Simulation summary

| formula | symmetry | system | functional | remark | result | lab value |
|---|---|---|---|---|---|---|
| Ga3BN4 | P-43m, cubic | - | DFT (PBEsol) | - | Hill shear modulus 138.2 GPa; VRH-averaged elastic modulus E 343.9 GPa; highest Γ-point phonon frequency of the simulation cell 733.9 cm-1; energy of mixing ΔE_mix (reference states: BN and GaN, both in space group F-43m) 190.3 meV per atom; Poisson's ratio (Voigt–Reuss–Hill average) 0.244; empirically predicted hardness HV 20.87 GPa | - |
| ordered FrMnBr0.5Cl2.5 | Amm2, orthorhombic | under uniaxial strain of +2.4% in the [100] direction, other dimensions fixed | MVS | not the ground state | magnetic moment per atom 1.0 Bohr magnetons per atom | - |
| KNa2VO8 | I-42m, tetragonal | - | r2SCAN meta-GGA | - | atomic volume 13 Å³ per atom | - |
| Sc2Ni2Zn | Immm, orthorhombic | - | HISS | - | calculated bandgap energy 0.0 eV | - |
| tetragonal molybdenum digermanide | - | uniaxial strain ε = +0.8% along [001] | DFT (PBEsol) | without LO-TO splitting | highest phonon wavenumber at q = 0 (without LO–TO splitting) 262 cm-1 | - |
| Ce2PdZnO6 | R-3, rhombohedral | - | MACE-MPA-0+D3(BJ) (machine-learned potential) | doubtful: the cell is unstable against strain in DFT | c11 129.3 GPa; c12 171.6 GPa; c13 25.75 GPa; c33 92.44 GPa; c44 2.70 GPa | - |
| Al2AsPSe6Te2 | P1, triclinic | - | PET-OMat-S (machine-learned potential) | - | lowest zone-centre optic mode frequency (negative when imaginary) 36.29 cm-1 | - |
| ScZnCoGa | F-43m, cubic | - | r2SCAN meta-GGA | - | calculated density 6.947 g/cm³; average nearest-neighbour interatomic distance 2.647 Å; a-axis length 6.113 Å; average distance from the Zn site to its 8 nearest neighbors 2.647 Å | - |
| ZrIrBi | F-43m | - | DFT-LDA | - | E_f -0.7 eV per atom | - |
| ScAl4Sb2P3 | P1 | - | DFT-LDA | - | E_f -0.5 eV per atom | - |
| MnSb2 | I4/mcm | - | LDA (VWN) | - | N(E) within ~0.2 eV of EF 0.562 states/eV per atom; largest on-site spin moment 3.208 μB | MnSb2 (Pnnm): ordered moment = 2.7 μB (for Mn, 4 K, powder neutron diffraction) |
| CaCo2As2 | P-3m1, trigonal | - | r2SCAN meta-GGA | - | E_f -0.5 eV per atom | - |
| ordered Cs0.5K0.5Na0.75Li0.25Te | Fmm2, orthorhombic | - | r2SCAN meta-GGA | - | calculated density 3.470 g/cm³; average nearest-neighbour interatomic distance 3.275 Å; a-axis length 10.32 Å; b lattice parameter 10.34 Å; unit-cell parameter c 16.68 Å; mean separation ⟨d⟩ between sodium and its 4 closest neighbors 3.115 Å | - |
| Zr2N | P-3m1, trigonal | - | WC | - | N(E) within ~0.2 eV of EF 1.020 states/eV per atom; mean magnitude of the group velocity on the Fermi surface 2.533 10⁵ m/s | - |
| YRu2GeP | I4mm, tetragonal | - | vdW-DF3-opt2 | doubtful: it includes the strain energy of another functional's geometry | E_f -0.9 eV per atom | - |
| TaNb2Au6Ga3 | Cmmm, orthorhombic | - | HSE06 hybrid DFT | - | E_f -0.1 eV per atom | - |